First-principles data

crystal	space group	case	method	result	experiment
BaAuAs	P63/mmc	-	HSE06 hybrid DFT	theoretical band gap 0.00 eV	-
(010) LiMo2Ni6 surface	Immm	spin polarisation off	r2SCAN meta-GGA	work function 2.39 eV	-
ZnSe, doped with 10^16.89 cm⁻³ P, grown at 1000 °C with anion share 0.31	-	-	VASP (PBEsol)	log10 of the holes per cm³ 16.78; acceptor level 0.107 eV; log10 of the solubility per cm³ 19.36; supersaturation -0.889 eV	-
Th2ZnSb2N2	C2	-	r2SCAN meta-GGA	density 8.59 g/cm³; cohesive energy 5.24 eV/atom; states at Fermi level 0.063 per eV per atom	-
Bi2CdO4	C2/m	-	r²SCAN+D4	theoretical band gap 2.89 eV	-
Cu3GeS3Br	Pm	-	r2SCAN meta-GGA	volume 19.4 Å³ per atom	-
ZB-AlGaN2 of thickness 5 µm with 1.8 × 10¹⁶ dopants per cm³	-	-	PBE bands corrected to HSE06 with PBE electron-phonon scattering, in energy-diffusion and device equations	breakdown voltage 1150 V; peak field at breakdown 3.23 MV/cm	-
rhombohedral Ba2BiTaO6	-	-	r2SCAN meta-GGA	hole self-trapping energy 0.32 eV; depth of the self-trapped hole's level 1.20 eV	-
Zr2TlPbN	P3m1	-	r2SCAN meta-GGA	density 9.46 g/cm³; energy above competing phases 160 meV/atom; cohesive energy 4.97 eV/atom; states at Fermi level 0.59 per eV per atom	-
CsTaO3	Pbcm	-	r2SCAN meta-GGA	electron self-trapping energy 0.73 eV; depth of the self-trapped electron's level 2.15 eV; depth of the level of an electron self-trapped on Ta 2.15 eV	-
Ta7Mo2In	P4/nmm	(001) surface	r²SCAN+rVV10	work function 3.71 eV	-
Co15Ir8B6	Fm-3m	-	r2SCAN meta-GGA	net magnetic moment 0.98 μB per atom	-
NaVO2(OH)2	Pnma	-	r2SCAN meta-GGA	density 2.35 g/cm³; energy above competing phases 63 meV/atom; cohesive energy 4.62 eV/atom	-
monoclinic YNbO4	-	-	r2SCAN meta-GGA	theoretical least direct gap 4.31 eV	band gap 4.55 eV (monoclinic fergusonite, powder, UV-vis diffuse reflectance)
GaN: GaN with 2 C and 1 Si added, and 1 Ga and 1 N removed, in charge state +2, structure 343ffc	-	-	our DFT code (PBEsol)	energy from the start -1.35 eV	-
cristobalite-type BAsO4	I-4	-	r2SCAN meta-GGA	density 3.63 g/cm³; energy above competing phases -60 meV/atom; cohesive energy 5.23 eV/atom	density 3.64 g/cm³ (tetragonal, 298 K)